With rev-vdW-DF2, we obtain for Mo4SSeTe6 in Pm a formation enthalpy of -0.38 eV atom⁻¹.
Calculations on monoclinic Mo₄S₄SeTe₃ in Pm, no. 6 with PBE+D3(BJ) yield a formation enthalpy of -0.67 eV atom⁻¹.
Calculations on Cd2Zn3Se2Te3 in R3m with DFT-PBE yield a formation enthalpy of -0.51 eV atom⁻¹.
Calculations on tetragonal Hf₂O₆SnSr in P4/mmm, no. 123 with revPBE (remark: doubtful: it includes the strain energy of another functional's geometry) yield a formation enthalpy of -2.74 eV atom⁻¹.
Calculations on CdZn5SeTe5 in P3m1 with r2SCAN+D3(BJ) yield a formation enthalpy of -0.54 eV atom⁻¹.
Calculations on tetragonal FeO₆Sr₂Ta in P4/mmm, no. 123 with LAK (remark: doubtful: it includes the strain energy of another functional's geometry) yield a formation enthalpy of -3.00 eV atom⁻¹.
Calculations on Zr2Ti3N5 in C2/m with DFT-PBEsol yield a formation enthalpy of -1.91 eV atom⁻¹.
Calculations on rocksalt IRb in Fm3̄m, no. 225 with DFT-r2SCAN yield a formation enthalpy of -1.85 eV atom⁻¹. Experimentally, IRb (Fm-3m) has a formation enthalpy of -328 kJ/mol (298 K).
With PET-MAD-S 1.6 (machine-learned potential), we obtain for tetragonal Pb₃Se₂Sn₂Te₃ in I4mm, no. 107 a formation enthalpy of -0.46 eV atom⁻¹.
Calculations on monoclinic O₂Si in Cc, no. 9 with DFT-PBEsol yield a formation enthalpy of -2.88 eV atom⁻¹. Experiment gives it a formation enthalpy of -907.4 kJ/mol (298.15 K, assessed thermochemical data).
With DFT-PBE, we obtain for Hg2Zn2S3Se in P3m1 a formation enthalpy of -0.42 eV atom⁻¹.
Calculations on monoclinic Cd₂I₃P₃Si₂ in Cm, no. 8 with DFT (LDA) yield a formation enthalpy of -0.20 eV atom⁻¹.
With WC, we obtain for cubic IrNiSi in F4̄3m, no. 216 (remark: doubtful: it includes the strain energy of another functional's geometry) a formation enthalpy of 0.01 eV atom⁻¹.
With rev-vdW-DF2, we obtain for CdGe3Cu2O6 in P4mm a formation enthalpy of -0.89 eV atom⁻¹.
With DFT-PBEsol, we obtain for rhombohedral AlGaSe₂Te in R3m, no. 160 (remark: doubtful: it includes the strain energy of another functional's geometry) a formation enthalpy of -0.49 eV atom⁻¹.
Calculations on monoclinic GeMg₂O₂S₂ in Cm, no. 8 with MACE-MPA-0 (machine-learned potential) yield a formation enthalpy of -1.56 eV atom⁻¹.
Calculations on In6Te7 in P21/m with MACE-MPA-0 (machine-learned potential) yield a formation enthalpy of -0.29 eV atom⁻¹.
With DFT-r2SCAN, we obtain for monoclinic Ge₄HfO₈Sn in P2/m, no. 10 (remark: doubtful: it includes the strain energy of another functional's geometry) a formation enthalpy of -1.86 eV atom⁻¹.
Calculations on monoclinic C₆Si₅Sn in Pm, no. 6 with PET-MAD-S 1.6 (machine-learned potential) yield a formation enthalpy of -0.08 eV atom⁻¹.
Calculations on trigonal AlAu₂GaO₄ in P3̄m1, no. 164 with DFT (LDA) (remark: doubtful: it includes the strain energy of another functional's geometry) yield a formation enthalpy of -1.76 eV atom⁻¹.
With DFT-PBE, we obtain for cubic Si₂Sn in Fm3̄m, no. 225 (remark: doubtful: it includes the strain energy of another functional's geometry) a formation enthalpy of 0.76 eV atom⁻¹.
Calculations on cubic AsCu₄P₃Zn₄ in P4̄3m, no. 215 with DFT-PBEsol (remark: doubtful: it includes the strain energy of another functional's geometry) yield a formation enthalpy of -0.05 eV atom⁻¹.
With DFT-PBE, we obtain for orthorhombic Cd₃PbSeTe₄Zn in C222, no. 21 a formation enthalpy of -0.40 eV atom⁻¹.
Calculations on monoclinic TaW₂Zr in P2/m, no. 10 with DFT-PBEsol yield a formation enthalpy of 0.10 eV atom⁻¹.
Calculations on rhombohedral NRu₂ in R3̄m, no. 166 with LAK (remark: doubtful: it includes the strain energy of another functional's geometry) yield a formation enthalpy of 0.49 eV atom⁻¹.
With DFT-r2SCAN, we obtain for tetragonal SbSe₁₀Ta₃ in P4mm, no. 99 (remark: doubtful: it includes the strain energy of another functional's geometry) a formation enthalpy of -0.18 eV atom⁻¹.
Calculations on trigonal MoSe₄Ti in P3̄m1, no. 164 with PBE+D3(BJ) yield a formation enthalpy of -0.82 eV atom⁻¹.
Calculations on Bi8Te9 in R-3m with DFT (LDA) yield a formation enthalpy of -0.18 eV atom⁻¹. Experiment gives it a formation enthalpy of -286.9 kJ/mol (powder, 298 K, EMF of concentration cells).
Calculations on Pd4GePb in P-6m2 with PBE+rVV10L (remark: doubtful: it includes the strain energy of another functional's geometry) yield a formation enthalpy of -0.27 eV atom⁻¹.
Calculations on Ca3VS4 in Pm-3m with DFT-PBEsol yield a formation enthalpy of -1.73 eV atom⁻¹.
With DFT-r2SCAN, we obtain for cubic MnOsScV in F4̄3m, no. 216 (remark: doubtful) a formation enthalpy of -0.25 eV atom⁻¹.
With DFT-r2SCAN, we obtain for rhombohedral Cd₃Hg₂S₄Se in R3m, no. 160 (remark: doubtful: it includes the strain energy of another functional's geometry) a formation enthalpy of -0.54 eV atom⁻¹.